{"formula": "BeTe", "sg": "Fm-3m", "xc": "r²SCAN", "formation energy [eV/atom]": 0.12}
{"formula": "Ga3Al3Sb4As2", "sg": "P3m1", "xc": "r²SCAN", "formation energy [eV/atom]": -0.32}
{"formula": "MgMn2O3", "sg": "Immm", "xc": "TM", "remark": "not the ground state; doubtful: it includes the strain energy of another functional's geometry", "formation energy [eV/atom]": -1.86}
{"formula": "Sc4InSiC2", "sg": "P-6m2", "xc": "r2SCAN-L", "formation energy [eV/atom]": -0.65}
{"formula": "TiRhCuSn", "sg": "F-43m", "xc": "LDA", "formation energy [eV/atom]": -0.48}
{"formula": "CuSn2As3", "sg": "Cc", "xc": "GGA-PBEsol", "formation energy [eV/atom]": -0.04}
{"formula": "SrLaIr", "sg": "P3m1", "xc": "r²SCAN", "formation energy [eV/atom]": -0.46}
{"formula": "BeMgSe2", "sg": "P-4m2", "xc": "r²SCAN", "formation energy [eV/atom]": -1.13}
{"formula": "ScZnPO", "sg": "P4/nmm", "xc": "AM05", "formation energy [eV/atom]": -1.71}
{"formula": "In2BiSbSe4", "sg": "P2/m", "xc": "HSE", "formation energy [eV/atom]": -0.33}
{"formula": "Sn4Pb", "sg": "I4/m", "xc": "r²SCAN", "formation energy [eV/atom]": 0.19}
{"formula": "ordered TiGe0.5Si1.5", "sg": "C2", "xc": "r²SCAN", "formation energy [eV/atom]": -0.48}
{"formula": "BaGeO3", "sg": "P2_12_12_1", "xc": "HSE", "formation energy [eV/atom]": -2.36}
{"formula": "InBr3", "sg": "C2/m", "xc": "r2SCAN+rVV10", "formation energy [eV/atom]": -1.24, "lab value": "formation enthalpy = -428.8 kJ/mol (at 298 K)"}
{"formula": "Sc2NbB6", "sg": "P6/mmm", "xc": "r²SCAN", "formation energy [eV/atom]": -0.95}
{"formula": "InGa4AlP6", "sg": "P3m1", "xc": "PET-OMat-S (machine-learned potential)", "formation energy [eV/atom]": -0.41}
{"formula": "Sr6SeTe5", "sg": "C2/m", "xc": "AM05", "remark": "doubtful: it includes the strain energy of another functional's geometry", "formation energy [eV/atom]": -1.75}
{"formula": "glaserite-type Cs3NaMo2O8", "xc": "HSE", "formation energy [eV/atom]": -2.10, "lab value": "formation enthalpy = -3000 kJ/mol for Cs3NaMo2O8 (glaserite type, powder, 298.15 K, solution calorimetry in 2 M HNO3)"}
{"formula": "ZrTeS4", "sg": "C2/m", "xc": "r2SCAN+D3(BJ)", "formation energy [eV/atom]": -0.93}
{"formula": "K2NaH2F", "sg": "Cmcm", "xc": "r2SCAN+D4", "formation energy [eV/atom]": -1.15}
{"formula": "chalcopyrite CdSiAs2", "sg": "I-42d", "xc": "r2SCAN+D3(BJ)", "remark": "doubtful: it includes the strain energy of another functional's geometry", "formation energy [eV/atom]": -0.19, "lab value": "formation enthalpy = -0.193 eV/atom"}
{"formula": "Ta2Pt3", "sg": "I4/mmm", "xc": "HSE", "formation energy [eV/atom]": -0.76}
{"formula": "Cs3Rb5Te4", "sg": "Pm", "xc": "r2SCAN+D3(BJ)", "remark": "doubtful: it includes the strain energy of another functional's geometry", "formation energy [eV/atom]": -1.22}
{"formula": "ordered Na0.5Rb0.5Au", "sg": "P4/mmm", "xc": "GGA-PBEsol", "formation energy [eV/atom]": -0.11}
{"formula": "MgLa2InN", "sg": "P4/mmm", "xc": "HSE", "formation energy [eV/atom]": -0.81}
{"formula": "FeMnPt3Ni4", "sg": "Imm2", "xc": "MACE-MPA-0 (machine-learned potential)", "formation energy [eV/atom]": -0.15}
{"formula": "SrLiAuGeS2Se2", "sg": "P1", "xc": "r²SCAN", "formation energy [eV/atom]": -1.06}
{"formula": "MoSeTe", "sg": "Pm", "xc": "vdW-DF3-opt1", "formation energy [eV/atom]": -0.45}
{"formula": "Hf2TiCN2", "sg": "I4/mmm", "xc": "r2SCAN-L", "formation energy [eV/atom]": -1.65}
{"formula": "ScTaO4", "sg": "I4_1md", "xc": "LDA", "remark": "doubtful: it includes the strain energy of another functional's geometry", "formation energy [eV/atom]": -3.54}
{"formula": "BaLaN4", "sg": "C2", "xc": "LDA", "remark": "doubtful: it includes the strain energy of another functional's geometry", "formation energy [eV/atom]": -1.02}
{"formula": "NaAgO2", "sg": "C2/c", "xc": "r2SCAN+D4", "formation energy [eV/atom]": -0.74}